With GGA-PBEsol, we obtain for hexagonal LiO [P63/mmc, hexagonal] (-3% (10-10) biaxial strain) a theoretical E_gap of 2.21 eV. Experiment gives unstrained LiO (P63/mmc) an optical gap of 3.0 eV (powder, 295 K, UV/Vis diffuse reflectance). With HSE06, we obtain for SrNiIn [Pnma] (remark: doubtful: it includes the strain energy of another functional's geometry) a formation energy per atom of -0.25 eV atom⁻¹. With SevenNet-0 (machine-learned potential), we obtain for Hf5Ga3 [P63/mcm, hexagonal] a cell volume per atom of 19.8 Å^3/atom. As measured, Hf5Ga3 (P63/mcm) has a volume of 19.48 Å³/atom (diffraction). With Stillinger-Weber (force field), we obtain for Cd3HgS3Se [Amm2] a cell volume per atom of 25.6 Å^3/atom. Calculations on Si3GeC4 [Amm2] (at 12 GPa) with MACE-MPA-0 (machine-learned potential) yield a cell volume per atom of 10.9 Å^3/atom. Calculations on CoPd2IrGe8 [C2, monoclinic] with PET-OMat-S (machine-learned potential) yield a K_0 of 116 GPa. Calculations on Zn7HgSe7Te [P3m1, trigonal] with Stillinger-Weber (force field) yield a cell volume per atom of 24.2 Å^3/atom. With N12, we obtain for LaCoGeN [P4/nmm] a theoretical E_gap of 0.00 eV. Calculations on Ni2AgAl3 [P3m1, trigonal] with EAM (force field) (remark: doubtful: it relaxed to a cell whose proportions differ from the given one's by over 8%) yield a C44 of 33.68 GPa, a Hill-averaged Poisson ratio of 0.339, a polycrystalline longitudinal sound velocity of 5.219 km/s, a shear sound speed (polycrystalline) of 2.575 km/s and an elastic Debye temperature θ_D of 348.8 K. Calculations on Ge2Bi2S5 [P-3m1] (+1.2% biaxial strain in the (0001) plane) with HSE06 yield an E_onset (α = 10 μm⁻¹) of 1.747 eV, a spectral reflectance at 589 nm of 49.72 %, a n(589 nm) of 5.542, an extinction coefficient κ (λ = 589 nm) of 1.137, a n(193 nm) of 0.787 and an extinction coefficient κ (λ = 193 nm) of 1.922. Calculations on ScInN2 [P3m1] with r²SCAN yield a formation energy per atom of -1.04 eV atom⁻¹. Calculations on Sn3Zn3Se5Te [P3m1, trigonal] with SevenNet-0 (machine-learned potential) yield a formation energy per atom of -0.46 eV atom⁻¹. With vdW-DF-C09, we obtain for Ca2Sr2SiGe [P-4m2, tetragonal] a frequency of the lowest Γ-point optical mode (negative values denote imaginary frequencies) of 37.88 cm-1. Calculations on Cu3VSSe3 [R3m, rhombohedral] with HSE06 yield a C33 of 56.69 GPa, a C44 of 24.62 GPa, a Hill-averaged Poisson ratio of 0.248, a polycrystalline longitudinal sound velocity of 3.607 km/s, a shear sound speed (polycrystalline) of 2.089 km/s and an elastic Debye temperature θ_D of 246.1 K. Calculations on Hf3Mn2Ag [P4/mmm, tetragonal] with SevenNet-l3i5 (machine-learned potential) yield a cell volume per atom of 17.2 Å^3/atom. Calculations on Ti7Bi [I4/mmm] (+1.5% biaxial strain in the (110) plane) with MACE-MPA-0 (machine-learned potential) yield a cell volume per atom of 18.3 Å^3/atom.